Calculations on demicheleite-(Cl) (BiSCl) with revTPSS yield a cell length a of 7.699 Å, a b of 3.970 Å and a cell parameter along the c axis of 10.547 Å. Experiment gives it a = 7.751, b = 3.995, c = 9.992 Å (diffraction, on the paper's own axes).
With r2SCAN+rVV10, we obtain for K2SO4 (space group Pnma) a volume per atom of 14.9 Å³/atom. When it is measured, the volume is 15.50 Å³/atom (diffraction).
With HSE06, we obtain for HgSO4 (space group Pmn21) a formation energy from the elements of -1.07 eV per atom. When HgSO4 (Pmn21) is measured, the formation enthalpy is -707.4 kJ/mol (powder, standard thermochemical table).
With r2SCAN+rVV10, we obtain for rock-salt BaSe (space group Fm-3m) a highest zone-centre mode frequency (LO/TO splitting included) of 175 cm^-1 and a LO phonon frequency at Γ of 175 cm^-1. Experimentally, it has a zone-centre LO phonon of 156 cm⁻¹.